Simulation summary

formula; space group; system; functional; remark; result; lab value
CoP2I6; C2/c; -; r2SCAN+U+rVV10; -; atomic volume 38.5 Å³ per atom; -
Cs3Pb3SrTl; P2_1/m; -; r2SCAN; -; atomic volume 47.9 Å³ per atom; -
As4Cd3Cs2Sn; Ibam; -; HSE06; -; calculated bandgap energy 0.98 eV; -
BaF6NaY; P-6; -; r2SCAN; -; atomic volume 14.1 Å³ per atom; -
BaHgSn; P6_3mc; -; r2SCAN+rVV10; -; atomic volume 33.3 Å³ per atom; BaHgSn (P63/mmc): volume = 33.17 Å³/atom (diffraction)
CeCu2K2S4; C2/m; -; r2SCAN; -; atomic volume 22.5 Å³ per atom; -
B5CeTa4; Cmmm; -; PBE; -; atomic volume 12.9 Å³ per atom; -
NaO2; Immm; -; r2SCAN; -; "shear modulus μ 11 GPa; E 30 GPa"; -
BrCl6Cs2Sb; Fm-3m; -; r2SCAN+rVV10; -; "density 3.35 g/cc; energy relative to competing phases 84 meV atom⁻¹; atomization energy per atom 2.83 eV atom⁻¹"; -
F4MnPd; Cmmm; -; r2SCAN+U; -; density 4.79 g/cc; -
LiFe2F6; R3; -; r2SCAN; -; enthalpy of formation -2.67 eV atom⁻¹; -
BiO4Pb2Tl; P4/nmm; -; HSE06; -; calculated Eg (direct) 2.74 eV; -
BrGeIY2; P3m1; -; HSE06; -; calculated bandgap energy 0.51 eV; -
Fe3H6NaO14S2; R-3m; -; r2SCAN; -; atomic volume 9.8 Å³ per atom; volume = 9.86 Å³/atom (diffraction)
B12Be2Ca3Si2; I4/mmm; -; r2SCAN; -; "density 2.46 g/cc; energy relative to competing phases 23 meV atom⁻¹; atomization energy per atom 5.53 eV atom⁻¹; Fermi-level density of states 0.10 per eV per atom"; -
MnSeO4; Pnma; -; r2SCAN+U+rVV10; -; enthalpy of formation -1.28 eV atom⁻¹; -
CuOPU; P4/nmm; -; r2SCAN; -; enthalpy of formation -1.86 eV atom⁻¹; -
BeLiN; I-4m2; -; r2SCAN; -; atomic volume 8.0 Å³ per atom; BeLiN (P21/c): volume = 8.58 Å³/atom (diffraction)
Hg2K5; C2/c; ISPIN = 1; PBE; -; atomic volume 52.3 Å³ per atom; -
Cr3O5; P-1; -; r2SCAN+U; the magnetic order is undecided; "maximum local magnetic moment 2.27 Bohr magnetons; magnetization 0.00 T; magnitude of the spin polarisation P at the Fermi energy 0.0 %; E(lowest non-FM order) − E(FM) -3 meV per magnetic atom"; -
B6ScV2; R-3m; -; r2SCAN; -; "shear modulus μ 239 GPa; E 546 GPa"; -
HNSr2; R-3m; -; r2SCAN; -; atomic volume 19.8 Å³ per atom; -
cinnabar (HgS); -; -; HSE06+D3; -; "calculated Eg (direct) 2.21 eV; calculated electronic band gap Eg with SOC included 2.13 eV; density 8.38 g/cc; energy relative to competing phases -174 meV atom⁻¹"; band gap = 2.1 eV (red form), band gap = 2.0 eV (hexagonal, 300 K), density = 8.2 g/cm³ (cinnabar, calculated from X-ray cell)
Cl6PbTh; R-3; -; PBE; -; calculated Eg (direct) 4.16 eV; -